crystal	space group	case	theory	bulk modulus K [GPa]	lab value
TaFeB	P-62m	-	PBE	270	-
CaPtBe2	R-3m	-	r2SCAN	93	-
chromium(III) oxychloride (CrOCl)	Pmmn	-	r2SCAN+rVV10	50	bulk modulus 29 GPa (orthorhombic FeOCl-type layered ambient phase, single crystal, single-crystal x-ray diffraction in diamond anvil cell)
Ti4VW4	I4/mmm	-	r2SCAN	184	-
MnTiO2F2	Pmmm	-	r2SCAN+U	141	-
cobalt oxyhydroxide (CoO(OH))	Pmn21	spin polarization neglected	r2SCAN+U	228	-
HfRhPd2	P4/mmm	-	r2SCAN	209	-
K35F39	P2/m	no spin	r2SCAN+rVV10	21	-
magnesium scandium selenide spinel	-	-	r2SCAN	63	-
Ni4CoFe4S8	F-43m	-	PBE	125	-
cubic perovskite rubidium lead trichloride	-	-	r2SCAN	24	-
Tl5Se2Br	I4/mcm	-	r2SCAN	23	-
Lu2CI	P63/mmc	-	r2SCAN	79	-
Cs2TiAl2As4	P42/mcm	-	r2SCAN+rVV10	34	-
ReRuRh	Cmcm	-	r2SCAN	348	-
KNbSe2	P63/mmc	spin polarization neglected	r2SCAN	64	-